Calculated properties

According to mBEEF, Au2BiScSe4 (Amm2) has a harmonic mean of the directional hole effective masses of 0.744 m_e and a median photon energy of the optical transitions of 2.861 eV.
According to DFT-PBEsol, Fe4CoPt3 (P4/mmm) has a ρ of 14.04 g/cm3, an average nearest-neighbour interatomic distance of 2.568 Å, a lattice constant a of 2.697 Å, a cell length c of 14.10 Å and a mean bond length between the Pt site and its 12 nearest neighbours of 2.670 Å.
According to RPA@r2SCAN, HfPtS4 (C2/m) has an enthalpy of formation of -1.1 eV/atom.
According to mBEEF, Sc2RuFeO6 (P4/mmm) has a mean density of states in a window of roughly ±0.2 eV centred on EF of 0.338 states/eV per atom, a spin polarization near EF of -47.86 % and a maximum atom-resolved spin moment of 3.916 Bohr magnetons.
According to AM05, Mg4Pt3Cd (P4/mmm) has a mean density of states in a window of roughly ±0.2 eV centred on EF of 0.317 states/eV per atom.
At the SOGGA11 level, Cd4GeSiO8 (P2/m) (on the lattice of Cd4SnSiO8) shows a theoretical energy gap of 0.9 eV.
According to DFT-PBEsol, Mo2TiVO8 (Cmmm) (remark: not the ground state) has a magnetic moment per atom of 0.1 Bohr magnetons per atom.
At the MVS level, Y4Zn4AlPb (P4/m) shows a theoretical energy gap of 0.0 eV.
According to rVV10, CO2 (Pbcn) has a theoretical minimum vertical band gap of 6.257 eV.
At the DFT (LDA) level, Ru3CoAl4 (I4/mmm) shows a mean atomic volume of 13 Å³/atom.
At the DFT-PBEsol level, In3Ag2Co2Sb3 (P3m1) shows a mean density of states in a window of roughly ±0.2 eV centred on EF of 0.539 states/eV per atom, a VRH shear modulus G of 25.63 GPa, an E_VRH of 69.62 GPa, a C11 of 117.1 GPa, a C12 of 78.07 GPa and a C13 of 63.73 GPa.
At the DFT-PBEsol level, MnPb4 (Fmmm) (+2% biaxial strain in the (001) plane, other dimensions held) (remark: not the ground state; doubtful: the average over energy may be far from the value at the Fermi level itself, and can even change the other way) shows a mean density of states in a window of roughly ±0.4 eV centred on EF of 0.676 states/eV per atom.
According to DFT-HSE06, LaYO3 (R-3) (50% unlike-species pairs, R-3 ordering) has an enthalpy of formation of -3.6 eV/atom.
According to PET-OMat-S (machine-learned potential), Y2TiCu6 (P6/mmm) (remark: without LO-TO splitting) has a maximum zone-center phonon frequency (no LO-TO splitting) of 260 1/cm.
According to MS1, ScSiO (R-3m) (constrained to the YSiO lattice) has an average electron effective mass of 0.79 m_e.
At the DFT-r2SCAN level, CrIr2 (C2/m) shows a bulk elastic modulus of 349 GPa.
According to DFT-HSE06, Pb2LaNbO6 (C2/m) has an enthalpy of formation of -2.3 eV/atom.
At the DFT-PBEsol level, Ba3HfTi2O9 (Amm2) (-0.75% biaxial strain in the (010) plane) shows a mean atomic volume of 13 Å³/atom.
According to DFT-r2SCAN, LuScSi (I4/mmm) has a mean density of states in a window of roughly ±0.2 eV centred on EF of 0.993 states/eV per atom.
According to HISS+SOC, TaNbW2Co8 (P3m1) has a theoretical energy gap of 0.0 eV.
According to DFT (LDA), MnFe2In (P4/mmm) has a bulk elastic modulus of 163 GPa.
At the PET-OMat-S (machine-learned potential) level, Ga5AlP4As2 (Cm) shows a VRH shear modulus G of 45.39 GPa, an E_VRH of 112.2 GPa, an isotropic Poisson ratio (VRH) of 0.237, an estimated Vickers hardness (empirical correlation) of 6.854 GPa, a speed of sound (longitudinal, polycrystalline) of 5.646 km/s and a transverse sound velocity vt of the polycrystalline aggregate of 3.316 km/s.
At the rVV10 level, AgF2 (Cmce) ((010)-plane biaxial strain: +1.5%) shows a mean atomic volume of 15 Å³/atom. In the lab, unstrained AgF2 (Pbca) shows a volume of 13.59 Å³/atom (diffraction).
According to rVV10, WOF4 (C2/c) has a theoretical minimum vertical band gap of 4.275 eV.
At the MACE-MPA-0 (machine-learned potential) level, SrVCoP2 (I-4m2) shows a mean atomic volume of 18 Å³/atom.
At the rev-vdW-DF2 level, HfNbSe2Te2 (C2/m) (+0.5% biaxial strain in the (100) plane) shows a mean density of states in a window of roughly ±0.2 eV centred on EF of 0.502 states/eV per atom, a strain energy Es of 0.394 meV/atom and a ⟨σ∥⟩ (tension positive) of 0.549 GPa.
At the DFT-r2SCAN level, FePtPd14 (Amm2) shows a mean atomic volume of 15 Å³/atom.
According to MS2, HfPdCuIn (F-43m) has a mean density of states in a window of roughly ±0.2 eV centred on EF of 0.373 states/eV per atom and a Fermi-surface average of vF of 5.313 10⁵ m/s.
At the r2SCAN+D3(BJ) level, α-V2O5 (remark: doubtful: it relaxed to a cell whose proportions differ from the given one's by over 8%) shows a mean atomic volume of 12 Å³/atom. As measured, it has a volume of 12.91 Å³/atom (diffraction).
According to DFT-HSE06, MgZn3Se4 (P-43m) has an enthalpy of formation of -1.0 eV/atom.
At the DFT-HSE06 level, ZrIr2Si2 (I4/mmm) (remark: doubtful: it includes the strain energy of another functional's geometry) shows an enthalpy of formation of -1.1 eV/atom.
At the DFT-PBEsol level, Pb3Cd2Se5 (R-3m) (-1% uniaxial deformation along [11-20]) (remark: doubtful: the gap is so narrow that the bands may be inverted) shows an average electron effective mass of 0.16 m_e.